Simulation summary

- NaMgF3 (Pnma): r²SCAN density 3.12 g/cc, energy above the convex hull of competing phases -24 meV per atom, cohesive energy per atom 4.60 eV/atom; vs measured: density = 3.06 g/cm³ (orthorhombic perovskite (neighborite))
- Cd4ZnTe5 (I-4): r²SCAN+rVV10 density 5.77 g/cc, energy above the convex hull of competing phases 3 meV per atom, cohesive energy per atom 2.47 eV/atom
- PtAg2 (P-3m1): r²SCAN total magnetic moment per atom 0.00 μB per atom
- MnNiAl2 (P4/mmm): r²SCAN maximum local moment m_max 3.00 μB, spontaneous magnetization 0.65 T, magnitude of the spin polarization at the Fermi level 7 %, energy of the lowest non-ferromagnetic order relative to the ferromagnetic state 12 meV per magnetic atom; vs measured: Ni0.5Mn0.5Al (alloy, Pm-3m): saturation moment per atom = 0.385 μB (4 K, vibrating sample magnetometry)